Computed values

HISS gives rubidium lithium chromium bromide (Rb2LiCrBr6) (P-3m1, no. 164) a net magnetic moment μ of 0.30 Bohr magnetons per atom.
PBEsol predicts that Co3FeNi6Pt2V4 (C2, no. 5) has a net magnetic moment μ of 0.66 Bohr magnetons per atom.
r2SCAN predicts that Ce4CuGa6Pd8Pt (I-42m, no. 121) (remark: doubtful: the cells may be in different spin or electronic states, so their differences needn't come from the stated change) has a net magnetic moment μ of 0.20 Bohr magnetons per atom.
BEEF-vdW predicts that the (1 1 1) face of MnIr3 intermetallic (Pm-3m, no. 221) (d_slab = 4.4 Å) has a net magnetic moment μ of 0.87 Bohr magnetons per atom.
r²SCAN+rVV10 predicts that the (1 0 0) face of CoPt2Ni intermetallic (I4/mmm, no. 139) (d_slab = 7.5 Å) has a net magnetic moment μ of 1.00 Bohr magnetons per atom.
PBEsol predicts that the (110) surface of Fe2CoAl (F-43m) (6.0 Å film) has a net magnetic moment μ of 1.44 Bohr magnetons per atom.
PBEsol predicts that the (1 1 0) face of Sc5Co4Ga intermetallic (P4/mmm, no. 123) (d_slab = 6.6 Å) has a net magnetic moment μ of 0.00 Bohr magnetons per atom.
HSE06 gives the (1 1 0) face of Mn3Pt2Ni5 intermetallic (Pmmm, no. 47) (d_slab = 4.2 Å) a net magnetic moment μ of 1.84 Bohr magnetons per atom.
HISS gives Tl2RuCl2Br4 (C2/m) a net magnetic moment μ of 0.22 Bohr magnetons per atom.
HSE12 gives samarium thallium sulfide (SmTlS2) (R-3m, no. 166) a net magnetic moment μ of 1.26 Bohr magnetons per atom.
rVV10 gives niobium rhenium selenide (Nb3ReSe8) (Cm, no. 8) a net magnetic moment μ of 0.07 Bohr magnetons per atom.
r²SCAN+rVV10 predicts that the (11-20) surface of Co3Cu (R-3m) (4.9 Å film) has a net magnetic moment μ of 1.42 Bohr magnetons per atom.
vdW-DF-cx gives vanadium manganese sulfide (VMnS4) (P-1, no. 2) a net magnetic moment μ of 0.63 Bohr magnetons per atom.
PBEsol gives the (100) surface of Mn4RhCo3 (I4/mmm) (4.0 Å film) a net magnetic moment μ of 1.87 Bohr magnetons per atom.
HSE06+D3(BJ) predicts that hafnium vanadium sulfide (Hf2VS6) (R-3, no. 148) has a net magnetic moment μ of 0.11 Bohr magnetons per atom.
r2SCAN predicts that the (1 0 0) face of scandium manganese silicide (ScMnSi) (P4/nmm, no. 129) (d_slab = 3.7 Å) has a net magnetic moment μ of 1.04 Bohr magnetons per atom.
N12 predicts that LiScTiRuO6 (P21) has a net magnetic moment μ of 0.20 Bohr magnetons per atom.
r²SCAN+SOC predicts that the (0001) surface of Fe (R-3m) (7.7 Å film) has a net magnetic moment μ of 2.67 Bohr magnetons per atom.
r2SCAN gives KCrS2 (P-3m1) a net magnetic moment μ of 0.75 Bohr magnetons per atom.
HSE06 predicts that NiC2N2SeS (Cm) has a net magnetic moment μ of 0.29 Bohr magnetons per atom.
HSE06 predicts that uranium copper silicide (UCu2Si2) (I4/mmm, no. 139) has a net magnetic moment μ of 0.55 Bohr magnetons per atom. As measured, UCu2Si2 (I4/mmm) has a saturation moment per atom of 0.31 μB (single crystal, 4.2 K, magnetisation).
PBEsol gives B2 CoTi (Pm-3m, no. 221) a net magnetic moment μ of 0.35 Bohr magnetons per atom.
PBEsol predicts that the (1 0 1) face of zirconium manganese germanide (ZrMnGe2) (P4/nmm, no. 129) (d_slab = 10.4 Å) has a net magnetic moment μ of 0.54 Bohr magnetons per atom.
PBEsol+SOC predicts that GdY2Zn6Al6 intermetallic (Fmmm, no. 69) has a net magnetic moment μ of 0.47 Bohr magnetons per atom.
r²SCAN+rVV10+SOC gives NiCl2 (P63mc) a net magnetic moment μ of 0.67 Bohr magnetons per atom.
PBEsol predicts that the (100) surface of ScVSb (Pnma) (10.7 Å film) has a net magnetic moment μ of 0.33 Bohr magnetons per atom.
r2SCAN predicts that the (0 0 1) face of vanadium palladium nickel germanide (VPd2NiGe2) (P-4m2, no. 115) (d_slab = 6.6 Å) has a net magnetic moment μ of 0.41 Bohr magnetons per atom.
GAM predicts that the (001) surface of CeTiGe (I4/mmm) (7.9 Å film) has a net magnetic moment μ of 0.69 Bohr magnetons per atom.
r2SCAN gives molybdenum selenide (MoSe2) (Pa-3, no. 205) a net magnetic moment μ of 0.68 Bohr magnetons per atom.
LDA predicts that Mn3Fe4Co intermetallic (Pmm2, no. 25) has a net magnetic moment μ of 0.00 Bohr magnetons per atom.
PBEsol predicts that Co3Al4 intermetallic (R3m, no. 160) has a net magnetic moment μ of 0.42 Bohr magnetons per atom.
PBEsol predicts that the (1 1 0) face of nickel vanadium oxide (NiVO4) (C2/c, no. 15) (d_slab = 4.5 Å) has a net magnetic moment μ of 0.14 Bohr magnetons per atom.